Calculated properties

PBE gives orthorhombic Pt2GeSi (Pmc21, #26) a maximum distance from Si to its first-shell neighbors of 2.995 Å. PBE gives monoclinic YNi2B2 (C2/c, #15) an atomic volume of 12.1 Å^3/atom. PBE gives tetragonal Ca2BiTaO6 (I4/m, #87) a directional harmonic mean hole mass ⟨1/m_h*⟩⁻¹ of 0.488 m0. GFN1-xTB (tight binding) gives Ti3HfCN3 (R3m) a compression modulus of 214 GPa. PBE predicts that monoclinic CoAl5 (P2/m, #10) (biaxial ε_∥ = +2%, (001) plane) has an atomic volume of 15.0 Å^3/atom. PBEsol gives rhombohedral In2AsSb (R3m, #160) (uniaxially strained by +2% along [1-100], zero transverse strain) an E(ε) − E(0) of 2.897 meV per atom and a uniaxial normal stress (compression negative) of 1.514 GPa. RPBE predicts that tetragonal Ca3Zr3Sn2C2 (P-4m2, #115) (fixed Sr3Zr3Sn2C2 cell) has an average DOS within approximately ±0.2 eV of the Fermi level of 0.651 states/eV per atom. BLYP gives monoclinic Ni8GeSi7 (Cm, #8) (biaxial ε_∥ = -1.6%, (001) plane) a calculated E_g of 0.00 eV. r2SCAN+rVV10 gives orthorhombic HfNbGe4 (F222, #22) (remark: doubtful: it includes the strain energy of another functional's geometry) an enthalpy of formation of -0.41 eV/atom. PET-MAD-S 1.6 (machine-learned potential) gives delafossite AgTaN2 (R-3m) (+1% biaxial strain in the (11-20) plane, other dimensions held) an E(ε) − E(0) of 3.838 meV per atom and an avg. in-plane stress (+ = tension) of 4.458 GPa. HSE06 gives cubic Cs2HgS (Fm-3m, #225) a calculated E_g of 2.39 eV. PET-OMat-S (machine-learned potential) gives orthorhombic ZnTiNiO4 (Imma, #74) an atomic volume of 10.9 Å^3/atom. PBE predicts that TiO2 (P3221) has an atomic volume of 17.3 Å^3/atom. Experiment gives TiO2 (P42/mnm) a volume of 10.39 Å³/atom (300 K, diffraction). PBEsol gives monoclinic SnHfSiO6 (P2, #3) (biaxial ε_∥ = -1%, (001) plane) an E(ε) − E(0) of 0.915 meV per atom and an avg. in-plane stress (+ = tension) of -0.740 GPa. rigid-ion Morse (force field) gives ZrSnO4 (Cmmm) (-1% biaxial strain in the (010) plane) an atomic volume of 12.2 Å^3/atom. PBE predicts that monoclinic rhodium monosilicide (P21/c, #14) (biaxial ε_∥ = -2.25%, (001) plane) has an average DOS within approximately ±0.2 eV of the Fermi level of 0.113 states/eV per atom and an avg. in-plane stress (+ = tension) of -8.614 GPa. PBE gives WVAs2Cl2 (P-6m2) (at 6 GPa) a calculated E_g of 0.00 eV. PBE gives a sheet of AgGaSeTe (fixed InGaSeTe cell) an average DOS within approximately ±0.2 eV of the Fermi level of 0.743 states/eV per atom. r2SCAN predicts that orthorhombic ScInN2 (Pna21, #33) has an enthalpy of formation of -1.02 eV/atom. PBE gives rhombohedral CdMnO2 (R3m, #160) (remark: not the ground state) an average DOS within approximately ±0.2 eV of the Fermi level of 0.162 states/eV per atom, a mean Fermi speed of 2.481 10⁵ m/s, an electron spin polarization in an energy window around E_F of 66.28 % and a maximum site-projected spin moment of 4.300 μ_B. MACE-MPA-0 (machine-learned potential) predicts that monoclinic In2GeSiO7 (Cm, #8) (+1.5% (100) biaxial strain, out-of-plane dimension fixed) has an E(ε) − E(0) of 5.122 meV per atom and an avg. in-plane stress (+ = tension) of 4.113 GPa. r2SCAN predicts that monoclinic InAl3AsSb3 (Cm, #8) has a directional harmonic mean hole mass ⟨1/m_h*⟩⁻¹ of 0.174 m0. r2SCAN gives MgZnO2 (R-3m) (-1% uniaxial strain along [0001]) a minimum optical phonon frequency ω_min at the Γ point (imaginary modes negative) of 115.9 1/cm, a one-third of the trace of the high-frequency dielectric tensor of 3.753, a directionally averaged long-wavelength refractive index of 1.937 and an optical birefringence (extraordinary minus ordinary) of -0.037. r2SCAN gives PtCu2Al3 (P4/mmm) (+1.12% shear strain between [001] and [100]) an average DOS within approximately ±0.2 eV of the Fermi level of 0.249 states/eV per atom, an E(ε) − E(0) of 0.535 meV per atom and a shear stress σ_s of 1.135 GPa. r2SCAN predicts that cubic CdZnIn4O8 (F-43m, #216) has a calculated lowest direct bandgap of 1.728 eV. GFN1-xTB (tight binding) gives a sheet of Zr2TaNbS4Se4 (+1.5% in-plane biaxial strain) an average DOS within approximately ±0.2 eV of the Fermi level of 1.073 states/eV per atom, an E(ε) − E(0) of 3.015 meV per atom and a mean normal membrane stress (tension positive) of 0.759 N/m. r2SCAN predicts that monoclinic HgZn7Te8 (Pm, #6) (+3% (010) biaxial strain, out-of-plane dimension fixed) has a directional harmonic mean hole mass ⟨1/m_h*⟩⁻¹ of 0.215 m0, an E(ε) − E(0) of 17.28 meV per atom and an avg. in-plane stress (+ = tension) of 3.010 GPa. PET-MAD-S 1.6+D3(BJ) (machine-learned potential) gives orthorhombic HgInGaTe4 (Ama2, #40) a Voigt–Reuss–Hill shear modulus of 14.59 GPa, an E_VRH of 37.56 GPa, a largest normal-mode wavenumber at the simulation cell's Brillouin-zone center of 206.9 1/cm and an energy relative to the ordered I-4 structure of 33.01 meV per atom. PBE gives tetragonal Ti2V2Pt4B7 (I4/mmm, #139) a maximum site-projected spin moment of 0.000 μ_B. PBE gives a sheet of Ge2SSe (+1.5% in-plane biaxial strain) a minimum optical phonon frequency ω_min at the Γ point (imaginary modes negative) of 77.72 1/cm. PBEsol predicts that monoclinic TaRuSe4 (P21/c, #14) has an atomic volume of 19.4 Å^3/atom. MACE-MPA-0 (machine-learned potential) predicts that Mo2C (Pbcn) has an atomic volume of 12.4 Å^3/atom.